When Ca1 F4 Pb1 in R$\bar{3}$m, #166 ((0001) in-plane biaxial strain of -1%) is calculated with PBEsol, the minimum optical phonon frequency ω$_{min}$ at the Γ point (imaginary modes negative) is 88.89 cm^-1, the relative permittivity ε$_{r}$ (electronic contribution, averaged over directions) is 2.906, the isotropically averaged refractive index n(λ → ∞) is 1.705 and the birefringence (n$_{e}$ − n$_{o}$) is -0.012.
When diamond cubic Si is calculated with MACE-MPA-0 (machine-learned potential), the arithmetic mean of the Voigt and Reuss shear moduli is 49.17 GPa, the Young's modulus E in the Hill approximation is 124.0 GPa, the elastic stiffness coefficient c$_{11}$ is 127.3 GPa, the elastic stiffness coefficient c$_{12}$ is 65.88 GPa, the elastic stiffness coefficient c$_{44}$ is 67.38 GPa and the Voigt-Reuss-Hill Poisson ratio ν$_{VRH}$ is 0.261. As measured, it has a shear modulus of 66.2 GPa, a Young's modulus of 160 GPa (roughly), a C11 of 167.5 GPa (298 K), a C12 of 63.9 GPa (diamond, 300 K), a C44 of 79.51 GPa (300 K) and a Poisson's ratio of 0.279.
We ran revTPSS on hexagonal CuSe and found that its theoretical E$_{gap}$ is 0.00 eV.
We ran PBE on Ge4 Ni1 Pd2 Pt1 in Pm, #6 and found that its density of states within about 0.2 eV of the Fermi energy is 0.323 states/eV per atom.
We ran LDA on MgLaYO4 in I4mm (at 6 GPa) (remark: doubtful) and found that its orientationally averaged effective hole mass (harmonic average) is 1.648 mₑ.
When Al1 As2 B1 in P3m1, #156 is calculated with PET-OMat-S (machine-learned potential), the enthalpy of formation is 0.00 eV per atom.
We ran PBEsol on Mo1 O9 W2 in Cmmm, #65 ((010) in-plane biaxial strain of -1.5%) and found that its distance from O to its farthest first-shell neighbor is 1.908 Å and its (010) out-of-plane strain is 0.490 %.
We ran MS2 on a two-dimensional crystal of Hf3 S1 Se7 Zr1 (remark: doubtful: it includes the strain energy of another functional's geometry) and found that its enthalpy of formation is -1.42 eV per atom.
When W in Im-3m is calculated with LAK, the bulk modulus is 306 GPa. As measured, W (Im-3m) has a bulk modulus of 311 GPa (bcc, single crystal, 300 K, adiabatic).
We ran HSE06@PBE on ordered Si$_{0.5}$Ge$_{2.5}$N$_{4}$ in Pm, #6 (-0.75% uniaxial deformation along [001]) and found that its theoretical lowest direct band-gap energy E$_{dir}$ is 4.082 eV.
We ran PBE on Nb4 P7 Ta3 in C2/m, #12 and found that its enthalpy of formation is -0.62 eV per atom.
When MgAlCH in P4/mmm, #123 is calculated with PBE, the theoretical E$_{gap}$ is 0.00 eV.
When Bi3Te2Se in P3m1 is calculated with PET-MAD-S 1.6+D3(BJ) (machine-learned potential) (remark: without LO-TO splitting), the maximum zone-center phonon frequency (no LO-TO splitting) is 160 cm^-1.
When rock-salt EuO (+1% [111] uniaxial strain, lateral dimensions fixed) is calculated with LAK, the net spin moment is 3.50 μB per atom. In the lab, unstrained EuO (NaCl type, Fm-3m) shows a saturation moment per atom of 3.4 μB (0 K).
We ran MACE-MPA-0 (machine-learned potential) on TlCaCl3 in Pm-3m and found that its bulk modulus is 24 GPa.
We ran PBE+U on Cr4 Hg1 O7 in C2/c, #15 and found that its cell volume per atom is 14.5 Å³ per atom.
When Ni1 Sc1 Zn2 in Fm$\bar{3}$m, #225 is calculated with PBEsol (remark: without LO-TO splitting), the maximum zone-center phonon frequency (no LO-TO splitting) is 288 cm^-1.
We ran LDA on Bi1 Ge1 Sb1 Se4 in I$\bar{4}$m2, #119 (P = 4 GPa) and found that its theoretical E$_{gap}$ is 0.00 eV.
We ran PBEsol on a two-dimensional crystal of Nb1 S8 W3 (uniaxially strained by -2.4% along a shortest lattice vector) and found that its in-plane transverse strain is 0.507 %.
We ran r2SCAN on ordered Hf$_{0.5}$Zr$_{0.5}$ in P$\bar{6}$m2, #187 ((0001) in-plane biaxial strain of -1.5%) and found that its unit cell dimension a is 3.169 Å, its lattice constant c is 5.147 Å, its density ρ is 10.00 g/cc, its average distance from each atom to its closest neighbor is 3.158 Å, its shortest Zr nearest-neighbour distance is 3.158 Å and its distance from Zr to its farthest first-shell neighbor is 3.169 Å.
When Be2 Ge2 Na1 in P4/nmm, #129 is calculated with r2SCAN, the enthalpy of formation is 0.03 eV per atom.
When Ta2Nb3N5 in P-6m2 (-2.25% biaxial strain in the (0001) plane) is calculated with PBE, the unit cell dimension a is 2.891 Å, the lattice constant c is 14.57 Å, the density ρ is 11.20 g/cc, the average distance from each atom to its closest neighbor is 2.212 Å, the shortest Nb nearest-neighbour distance is 2.214 Å and the distance from Nb to its farthest first-shell neighbor is 2.222 Å.
We ran PET-OMat-S (machine-learned potential) on Au1 Co1 In1 Pd1 in F$\bar{4}$3m, #216 (P = 4 GPa) and found that its cell volume per atom is 16.0 Å³ per atom.
We ran LDA on O6 Ti1 Zr2 in Immm, #71 (P = 10 GPa) and found that its theoretical lowest direct band-gap energy E$_{dir}$ is 1.907 eV.
When C1 O4 Ti1 in R$\bar{3}$m, #166 (P = 8 GPa) is calculated with MACE-MPA-0 (machine-learned potential), the cell volume per atom is 15.5 Å³ per atom.
We ran PBEsol on Al1 N8 Sc1 Y6 in C2/m, #12 and found that its mean distance between the aluminum site and the 6 closest atoms is 2.253 Å.
We ran PBE on B2 ZrRu in Pm$\bar{3}$m, #221 ((001) in-plane biaxial strain of -1.2%) and found that its cell volume per atom is 17.3 Å³ per atom. Experiment gives unstrained ZrRu (Pm-3m) a volume of 17.16 Å³/atom (diffraction).
When Al1 As1 In1 N1 in Pmm2, #25 is calculated with PBE, the cell volume per atom is 18.8 Å³ per atom.
We ran PBEsol on cubic CaTiO$_{3}$ in Pm$\bar{3}$m, #221 and found that its cell volume per atom is 11.3 Å³ per atom. In experiments on CaTiO3 (Pnma), the volume is 11.18 Å³/atom (diffraction).
When ZrTi3O8 in C222 (+3% uniaxial strain along [001], other dimensions held) is calculated with GFN1-xTB (tight binding), the theoretical E$_{gap}$ is 1.70 eV.
When ZnSnAl4O8 in C2/m (+1.5% biaxial strain in the (001) plane) is calculated with PET-OMAD-S (machine-learned potential), the cell volume per atom is 10.7 Å³ per atom.
We ran LAK on Al1 Ga6 Sb7 in Imm2, #44 (P = 1.5 GPa) and found that its orientationally averaged effective hole mass (harmonic average) is 0.080 mₑ.